Computed values

[HSE06+BSE] LiTcO4 (Cmcm), on the lattice of LiMnO4: electron–hole binding energy of the lowest direct excitonic state = 2.319 eV, optical gap (lowest bright exciton) = 3.659 eV, optical absorption threshold at 10 per micron = 3.561 eV
[LDA] hcp Ga (remark: doubtful: it includes the strain energy of another functional's geometry): total-energy difference E − E_Pa3̄ = -7.82 meV atom⁻¹
[HSE06] NaCl-type NpN (remark: doubtful): longitudinal wave speed c_L in a polycrystal = 4.785 km s⁻¹, isotropic aggregate V_S = 2.609 km s⁻¹, Θ_D (elastic) = 351.0 K
[PBEsol] Mg₂ScPt₉ (R3̄m): DOS within ~0.4 eV of E_F = 0.652 states/eV per atom
[PBEsol] NbCoCu₄ (F4̄3m): DOS within ~0.2 eV of E_F = 0.416 states/eV per atom
[SCAN] TlFeF₆ (R3̄): net magnetic moment μ = 0.62 Bohr magnetons per atom
[HSE06] NaCuSe (Cmme): computed band gap = 2.89 eV
[r²SCAN] MnFeCo₆ (Pmmm): net magnetic moment μ = 2.16 Bohr magnetons per atom
[HSE06] CO (F4̄3m) (remark: doubtful: it includes the strain energy of another functional's geometry): formation enthalpy = 2.74 eV atom⁻¹
[r²SCAN] YSe (Fm3̄m), on the lattice of YPo (remark: without LO-TO splitting): highest phonon wavenumber at q = 0 (without LO–TO splitting) = 96 1/cm
[r²SCAN] Ag₂BiSbO₄ (C2), on the lattice of K2BiSbO4 (remark: without LO-TO splitting): highest phonon wavenumber at q = 0 (without LO–TO splitting) = 630 1/cm
[PBEsol] VCrPt₆ (P4/mmm): DOS within ~0.2 eV of E_F = 0.949 states/eV per atom, spin polarisation of the electronic states near the Fermi level = 55.04 %, Hill shear modulus = 121.3 GPa, E_Hill = 316.4 GPa, C11 = 450.6 GPa, C12 = 148.9 GPa
[r²SCAN] Ca₂AuCu₄As₃ (P4̄m2): formation enthalpy = -0.56 eV atom⁻¹
[PBEsol] La₃CuPbS₇ (P6₃): cell length a = 10.24 Å, length of lattice vector c = 6.029 Å, theoretical density = 5.534 g/cc, average nearest-neighbor distance ⟨d_NN⟩ = 2.488 Å
[HSE06] VCrO₂ (R3̄m), spins parallel: largest single-site spin moment (m_max) = 3.434 Bohr magnetons
[r²SCAN] Sc₂TiO₃ (P3̄m1): volume per atom = 10.6 Å3/atom
[r²SCAN] EuI₃ (P6₃/m): DOS within ~0.2 eV of E_F = 1.506 states/eV per atom, spin polarisation of the electronic states near the Fermi level = 87.29 %, largest single-site spin moment (m_max) = 6.302 Bohr magnetons
[PBEsol] ordered Ge₀.₃Si₀.₇ (Cm), on the lattice of Sn3Si7: orientationally averaged effective hole mass (harmonic average) = 0.113 mₑ
[TPSS] PbZrS₃ (Pm3̄m) (remark: doubtful): orientationally averaged effective hole mass (harmonic average) = 0.772 mₑ
[vdW-DF-C09] Ni₇Ge₂Si₂ (P3m1) (remark: doubtful: it includes the strain energy of another functional's geometry): formation enthalpy = -0.33 eV atom⁻¹
[PBEsol] Cu₂SnBi (P6̄m2): computed band gap = 0.00 eV
[PBEsol] RbLiTeBr₄Cl₂ (C2): m_e* = 1.26 mₑ
[PBEsol] Co₂AgGe₄ (R3̄m) (remark: without LO-TO splitting): highest phonon wavenumber at q = 0 (without LO–TO splitting) = 256 1/cm
[PBEsol] ZrNi₂Si₂ (I4/mmm): volume per atom = 13.4 Å3/atom; vs experiment: volume 13.61 Å³/atom (diffraction)
[WC] MgO (Pm3̄m), at 8 GPa: computed band gap = 2.88 eV; vs experiment: MgO (magnesia, Fm-3m) at ambient pressure: band gap 7.8 eV
[r²SCAN] Ba₄Mg₄AsP₃O₂ (Amm2), -3% biaxial strain in the (010) plane: volume per atom = 21.4 Å3/atom
[LDA] VSi (P213): formation enthalpy = -0.52 eV atom⁻¹
[HSE06] Mg2TiO4 (I4/mmm): computed minimum direct band gap = 3.595 eV
[vdW-DF2] Ti₂Ir (I4/mcm): DOS within ~0.2 eV of E_F = 1.307 states/eV per atom
[r²SCANh] Lu4AlSiNO8 (P21/c): computed minimum direct band gap = 5.197 eV
[r²SCAN] In₃Al₃PSb₅ (Pmm2): DOS within ~0.4 eV of E_F = 0.379 states/eV per atom
[MACE-MPA-0 (machine-learned potential)] SrZnSi (Pnma) (remark: without LO-TO splitting): highest phonon wavenumber at q = 0 (without LO–TO splitting) = 250 1/cm